Calculated properties

Calculations on L12 PtFe3 [Pm-3m] with DFT-PBE yield a net spin moment of 2.13 μB/atom. When it is measured, the saturation moment per atom is 2.24 μB (Cu3Au type, 0 K, ordered state).
Calculations on tetragonal VWO5 (vanadium tungsten oxide) [I4mm] (on the lattice of SnWO5) with DFT (r2SCAN) yield a net spin moment of 0.14 μB/atom.
With DFT-PBE, we obtain for cubic Li8Ca3Co4 intermetallic [Fm-3m] a net spin moment of 0.28 μB/atom.
With DFT-PBE, we obtain for cubic InCuNiSn intermetallic [F-43m] (on the lattice of AuCuNiSn) a net spin moment of 0.00 μB/atom.
With DFT-PBEsol, we obtain for FeCoNi [I4mm] (at 16 GPa) a net spin moment of 1.56 μB/atom. As measured, Fe0.333Co0.333Ni0.333 (alloy, Fm-3m) at ambient pressure has a saturation moment per atom of 1.702 μB (5 K, SQUID magnetometry).
Calculations on trigonal MoVS3Se [P3m1] (+0.75% uniaxial strain along [1-100]) with vdW-DF2 yield a net spin moment of 0.14 μB/atom.
Calculations on orthorhombic Fe3NiB4 (iron nickel boride) [Imm2] (-1% uniaxial strain along [001]) with DFT-PBEsol yield a net spin moment of 0.42 μB/atom.
Calculations on tetragonal VZr2N3 (vanadium zirconium nitride) [I4/mmm] (on the lattice of HfZr2N3) with DFT-PBE yield a net spin moment of 0.32 μB/atom.
With PBE+U, we obtain for Y2Mn2O7 [Fd-3m] (spins alternating (001) planes) a net spin moment of 0.00 μB/atom. Experiment gives Y2Mn2O7 (Fd-3m) a saturation moment per atom of 0.4818 μB (powder, 5 K, magnetization versus field).
With DFT-PBEsol, we obtain for rhombohedral PbRuO3 (lead ruthenium oxide) [R3m] (on the lattice of PbZrO3) a net spin moment of 0.38 μB/atom.
With DFT-PBE, we obtain for LiLa2RuO6 [P21/c] (+1.5% biaxial strain in the (100) plane, other dimensions held) (remark: not the ground state) a net spin moment of 0.30 μB/atom.
Calculations on a freestanding sheet of iron(II) iodide (FeI2) (+0.5% biaxial strain in its plane) with DFT-PBE (remark: not the ground state) yield a net spin moment of 1.33 μB/atom.